Computed values

PBE run on CrFeAs2 (P-3m1) finished: magnetic moment per atom = 0.63 μ_B/atom
PBE run on wurtzite GaSb (remark: doubtful) finished: C44 = 22.81 GPa, Poisson's ratio νH in the Hill approximation = 0.254, empirical-model Hv = 4.001 GPa, polycrystalline longitudinal sound velocity = 3.893 km s⁻¹, polycrystalline shear wave velocity = 2.235 km s⁻¹, Debye temperature from elastic wave velocities = 237.9 K [experiment: GaSb (F-43m): Poisson's ratio 0.248 (isotropic average of measured elastic constants), microindentation hardness 4.48 GPa, longitudinal speed of sound 4.3 km/s, transverse speed of sound 2.52 km/s, Debye temperature 266 K]
PBEsol run on MnCoFe2 (R3m), -1% (0001) biaxial strain (remark: doubtful) finished: magnetic moment per atom = 0.87 μ_B/atom
WC run on Li2SeO3 (Cc) (remark: doubtful) finished: hole effective mass (harmonic mean over directions) = 2.709 m_0
vdW-DF run on AlBN2 (Pmm2) finished: conduction-band effective mass = 0.53 m_0
HSE06 run on HfSi2N4 (Cc) finished: calculated minimum direct band gap = 3.162 eV
PBE run on ordered Ge0.75Si0.25O2 (P2), uniaxial [100] strain of +1.5% (remark: without LO-TO splitting) finished: highest phonon wavenumber at q = 0 (without LO–TO splitting) = 777 cm⁻¹
SCAN run on AuInSe2 (P3m1) (remark: doubtful) finished: average electron speed at the Fermi level = 3.913 10⁵ m/s